DFT results

r2SCAN predicts that RbB6 (Pm-3m) has a volume of 11.1 Å³/atom. r2SCAN gives GaNiV2 (F-43m) a volume of 13.2 Å³/atom. HSE06 gives MgZn2As2O8 (P21/c) a volume of 13.4 Å³/atom. Experiment gives Sr2CuO6H6 (P21/c) a volume of 9.61 Å³/atom (296 K, diffraction). r²SCAN+U gives Sr2CuO6H6 (P21/c) a volume of 9.5 Å³/atom. r²SCAN+rVV10 gives Ta5Ge3B (P63/mcm) a volume of 15.0 Å³/atom. r2SCAN predicts that Cr2CsTe4 (P2/m) has a volume of 35.2 Å³/atom. r2SCAN predicts that GaCuLa2 (Amm2) has a volume of 26.2 Å³/atom. r2SCAN gives Al10Ru2Y (Cmcm) a volume of 16.1 Å³/atom. In experiments on FeAsO4 (Imma), the volume is 13.14 Å³/atom (293 K, diffraction). r²SCAN+U gives FeAsO4 (Imma) a volume of 13.3 Å³/atom. r2SCAN predicts that Ir2Si (Pnma) has a volume of 13.4 Å³/atom. optB86b-vdW predicts that GaHo (Cmcm) has a volume of 23.0 Å³/atom. In the lab, AcOBr (P4/nmm) shows a volume of 22.62 Å³/atom (diffraction). rev-vdW-DF2 gives AcOBr (P4/nmm) a volume of 23.0 Å³/atom. Measurements on In2Ge2O7 (C2/m) find a volume of 12.54 Å³/atom (diffraction). HSEsol gives thortveitite-type In2Ge2O7 (C2/m) a volume of 12.7 Å³/atom. In experiments on Y2Ti2O7 (Fd-3m), the volume is 11.70 Å³/atom (293 K, diffraction). r2SCAN gives Y2Ti2O7 (P21/c) a volume of 14.5 Å³/atom. r2SCAN gives ordered Cd0.2Zn0.8Se (I-4m2) a volume of 23.9 Å³/atom. r2SCAN gives V3N2 (R-3c) a volume of 9.7 Å³/atom.